DFT results

ZrNbC2 (R-3m) was studied in DFT (r2SCAN), where its spread of the superconducting gap over the Fermi surface in r2SCAN equals 32 %, its coherence length without defects equals 88 nm, its London penetration depth without defects in r2SCAN equals 44 nm, its product of λ and the phonons' mean square energy in r2SCAN equals 1287 meV² and its logarithmic mean energy of the phonons that couple in r2SCAN equals 32.3 meV.
Within r2SCAN+U+rVV10 with the gap of HSE06, with independent particles, HoCrTeO6 (P-31c) is found to have a film's extinction coefficient k at 248 nm of 0.12 and a film's refractive index n at 248 nm of 2.26.
the hcp magnesium metal (10-10) surface was studied in DFT (r2SCAN), where its work function equals 3.68 eV. In the lab, Mg (P63/mmc) shows a work function of 3.68 eV (polycrystal, photoelectric).
Within linear response in r2SCAN, tetragonal CaRu₂As₂ (I4/mmm) is found to have an electron-phonon coupling λ of 0.27.
Within r2SCAN+U, Ba5Cr5O14 (P-3m1) is found to have a shear modulus of 55 GPa and a Young's modulus of 141 GPa.
Within DFT (r2SCAN), trigonal SnV₂O₆ (P-31m) is found to have a largest atomic moment of 0.77 μB, a magnetisation of 0.25 T, a size of the spin polarisation at Fermi level of 100 % and a lead of parallel spins over the best other order of 19 meV per magnetic atom.
Within hybrid DFT (HSE06), cubic BZO is found to have a theoretical least direct gap of 4.98 eV. In experiments on it, the smallest direct gap is 4.86 eV (cubic perovskite, UV-visible transmittance).
orthorhombic Pr₃GaO₆ (Cmc2₁) was studied in r2SCAN+rVV10, where its volume equals 15.2 Å³/atom.
Within anisotropic Eliashberg theory in r2SCAN, hexagonal Ti₂InN (P6₃/mmc) is found to have a superconducting temperature by anisotropic Eliashberg theory in r2SCAN, with any correction for spin-orbit coupling of 1.8 K.
Within r2SCAN, from the elastic constants, monoclinic BeSiBiP (Cc) is found to have a longitudinal sound speed of a polycrystal of 5.10 km/s, a shear sound speed of a polycrystal of 3.10 km/s and a Debye temperature from the elastic constants of 366 K.
Within r2SCANh, rhombohedral potassium hexafluoroosmate(V) (KOsF₆) (R-3) is found to have a theoretical least direct gap of 3.44 eV, a density of 4.87 g/cm³ and an energy above competing phases of -156 meV/atom.
Within DFT (r2SCAN), cubic Sc₃CdN (Pm-3m) is found to have a net moment of 0.00 μB/atom.
Within r2SCAN+rVV10, the rhombohedral Ho₃ScO₆ (21-34) surface (R-3) is found to have a surface energy of 1.61 J/m2.
the orthorhombic Ca₃Cu₄Si₄ (010) surface (Immm) was studied in DFT (r2SCAN), where its surface energy equals 1.24 J/m2.
hexagonal V₃AlC₂ (P6₃/mmc) was studied in DFT (r2SCAN), where its net moment equals 0.00 μB/atom.
Within r2SCAN+rVV10, In4Sb3Se (I-42m) is found to have a net moment of 0.00 μB/atom.